DFT-LDA run on Fe2CoNi (P4/mmm) finished: calculated band-gap energy = 0.0 eV
GGA-PBE run on Mg2STe (P3m1), -1% biaxial strain in the (0001) plane finished: calculated band-gap energy = 1.6 eV
PET-OMat-S (machine-learned potential) run on MnCo7 (Cmm2) finished: incompressibility = 100 GPa
DFT-LDA run on sodium titanium disulfide (R-3m) finished: volume per atom = 17 Å3/atom [experimental value: volume = 17.87 Å³/atom (diffraction)]
AM05 run on KLiTa2O6 (R32) finished: directionally averaged hole effective mass (harmonic mean) = 2.156 mₑ
PBE+U run on MgNi2Ta2O8 (C2/c) finished: E_f = -2.7 eV atom⁻¹
GGA-PBE run on titanium monosilicide (Cmmm), (010) in-plane biaxial strain of -0.8% finished: volume per atom = 15 Å3/atom
GGA-PBEsol run on LuCl3 (P63/m) (remark: without LO-TO splitting) finished: highest-frequency Γ mode without LO–TO splitting = 277 1/cm
PET-OMat-S (machine-learned potential) run on MoNi2Al (Fm-3m) finished: Voigt–Reuss–Hill shear modulus = 28.79 GPa, polycrystalline Young's modulus (Hill) = 82.25 GPa, C11 = 194.3 GPa, C12 = 190.0 GPa, C44 = 85.93 GPa, ν (Hill average) = 0.428
GGA-PBE run on Sn5S4Se (Immm), (001) in-plane biaxial strain of -2% finished: calculated band-gap energy = 0.0 eV [experimental value: SnS0.8Se0.2 (alloy, orthorhombic, Pnma): smallest direct gap = 1.2 eV (film, UV-Vis transmission)]
PET-MAD-S 1.6 (machine-learned potential) run on GeSi5N8 (I-4) finished: volume per atom = 10 Å3/atom
r2SCAN+D3(BJ)-ATM run on LuNaSSe (I41md) finished: static ε_r = 17